Simulation summary

Compound & Symmetry & System & Functional & Remark & Result & lab value \\
\hline
B1 Ru1 & P6̄m2, no. 187 & - & HSE06 & - & min. optical phonon freq. at Γ (imag. as negative) 543.5 cm⁻¹ & - \\
ordered Sn₀.₅Ge₀.₅O₂ & I4̄m2, no. 119 & under 10 GPa & HSE06 & - & computed minimum vertical band gap 4.391 eV & - \\
F1 La1 Te1 & P4/nmm, no. 129 & - & PET-OMAD-S (machine-learned potential) & - & min. optical phonon freq. at Γ (imag. as negative) 77.19 cm⁻¹ & - \\
Ru1 Ti5 & Cmmm, no. 65 & - & WC & - & computed Eg 0.00 eV & - \\
Ba2La2Ag2SeS5 & Cm & - & PBEsol & doubtful & mean electronic dielectric constant ε∞ 7.130; static refractive index n(0) averaged over directions 2.670 & - \\
Ag1 Cu1 Sb2 & Amm2, no. 38 & - & HISS+SOC & - & D(E) averaged from about 0.2 eV below to about 0.2 eV above EF 0.307 states/eV per atom; Fermi velocity averaged over the Fermi surface 8.021 10⁵ m/s & - \\
ordered Ge₀.₆Si₀.₄ & R3̄m, no. 166 & - & HSE06 & - & volume 21.7 Å^3/atom & - \\
Ag1 Er2 Pd1 & P4/mmm, no. 123 & - & MACE-MPA-0 (machine-learned potential) & - & ΔEf -0.64 eV/atom & - \\
hexagonal TiB₂ & - & (101̄0) biaxial strain, ε = +1.2% & r2SCAN & - & volume 8.7 Å^3/atom & unstrained TiB2 (P6/mmm): volume = 8.55 Å³/atom (diffraction) \\
Hg2GeTe4 & I-4 & - & PBEsol & - & C44 18.74 GPa; Poisson's ratio (Hill) 0.286; polycrystalline longitudinal sound velocity 2.688 km s⁻¹; transverse sound velocity vt of the polycrystalline aggregate 1.472 km s⁻¹; Debye temperature from elastic constants 154.2 K & - \\
Cd1 Hg1 Se1 Te3 Zn2 & Cm, no. 8 & (001) biaxial strain, ε = +1% & PBEsol & - & volume 29.7 Å^3/atom & - \\
Ba4 Cu1 Zn1 & P4/mmm, no. 123 & - & optPBE-vdW & - & ΔEf -0.13 eV/atom & - \\
RbAlBrCl5 & P1 & - & PBEsol & - & volume 33.8 Å^3/atom & - \\
Al2 In3 P4 Sb1 & R3m, no. 160 & - & r²SCAN+SOC & doubtful: it includes the strain energy of another functional's geometry & ΔEf -0.38 eV/atom & - \\
MnNi5Sn2N2 & I4/mmm & - & WC & - & magnetic moment 0.27 Bohr magnetons per atom & - \\
Mo1 O4 Zn1 & P2₁/c, no. 14 & (001) biaxial strain, ε = -1.5% & r²SCAN+D3(BJ) & - & computed minimum vertical band gap 4.638 eV & unstrained Mo1 O4 Zn1 (wolframite, P2/c): band gap = 3.22 eV \\